[PET-MAD-S 1.6 (machine-learned potential)] hexagonal WSi2 (space group P6222), +2% biaxial strain in the (11-20) plane (remark: without LO-TO splitting): highest phonon wavenumber at q = 0 (without LO–TO splitting) = 413 cm⁻¹ [observed: WSi2 (I4/mmm): highest zone-centre phonon = 450 cm⁻¹ (film, Raman scattering)]
[PBE+D3] InGaNAs (space group P3m1, #156) (remark: without LO-TO splitting): highest phonon wavenumber at q = 0 (without LO–TO splitting) = 536 cm⁻¹
[EAM (force field)] TiAg3 (space group Pm-3m) (remark: without LO-TO splitting): highest phonon wavenumber at q = 0 (without LO–TO splitting) = 222 cm⁻¹
[DFT (r2SCAN)] CuAl5 (space group P-3m1, #164) (remark: without LO-TO splitting): highest phonon wavenumber at q = 0 (without LO–TO splitting) = 343 cm⁻¹
[DFT-PBE] SnHfO4 (space group I4_1md, #109) (remark: without LO-TO splitting): highest phonon wavenumber at q = 0 (without LO–TO splitting) = 753 cm⁻¹
[MACE-MPA-0+D3(BJ) (machine-learned potential)] HgZnSeTe (space group R3m, #160) (remark: without LO-TO splitting): highest phonon wavenumber at q = 0 (without LO–TO splitting) = 172 cm⁻¹
[MACE-MPA-0 (machine-learned potential)] Al3NPAs (space group Cm, #8) (remark: without LO-TO splitting): highest phonon wavenumber at q = 0 (without LO–TO splitting) = 583 cm⁻¹
[MACE-MPA-0 (machine-learned potential)] MgCd2O3 (space group P-3m1, #164), under biaxial strain of -1% in the (0001) plane (remark: without LO-TO splitting): highest phonon wavenumber at q = 0 (without LO–TO splitting) = 497 cm⁻¹
[CHGNet 0.3.0+D3(BJ) (machine-learned potential)] cubic cesium lead fluoride (space group Pm-3m, #221), uniaxial ε_[001] = +1%, ε⊥ = 0 (remark: without LO-TO splitting): highest phonon wavenumber at q = 0 (without LO–TO splitting) = 162 cm⁻¹
[SevenNet-0 (machine-learned potential)] tetragonal BaTiO3 (space group P4mm) (remark: without LO-TO splitting): highest phonon wavenumber at q = 0 (without LO–TO splitting) = 600 cm⁻¹ [observed: highest zone-centre phonon = 515 cm⁻¹ (single crystal, Raman)]
[MACE-MPA-0 (machine-learned potential)] Mn2Au (space group I4/mmm, #139) (remark: not the ground state; without LO-TO splitting): highest phonon wavenumber at q = 0 (without LO–TO splitting) = 166 cm⁻¹
[SevenNet-l3i5 (machine-learned potential)] zinc-blende CdS (space group F-43m), -1% uniaxial strain along [111] (remark: without LO-TO splitting): highest phonon wavenumber at q = 0 (without LO–TO splitting) = 216 cm⁻¹ [observed: CdS (F-43m): highest zone-centre phonon = 246 cm⁻¹ (film, 4.1 nm, 100 K, in situ resonant Raman)]
[DFT-PBEsol] Pb3HgTe4 (space group R3m) (remark: without LO-TO splitting): highest phonon wavenumber at q = 0 (without LO–TO splitting) = 146 cm⁻¹
[r2SCAN+D4] ordered RbBr0.75Cl0.25 (space group Im-3m, #229) (remark: without LO-TO splitting): highest phonon wavenumber at q = 0 (without LO–TO splitting) = 105 cm⁻¹
[SevenNet-l3i5 (machine-learned potential)] γ-MoC (space group P-6m2) (remark: without LO-TO splitting): highest phonon wavenumber at q = 0 (without LO–TO splitting) = 506 cm⁻¹
[DFT-PBEsol] InLiO (space group P4/mmm, #123), under biaxial strain of +1% in the (001) plane (remark: without LO-TO splitting): highest phonon wavenumber at q = 0 (without LO–TO splitting) = 365 cm⁻¹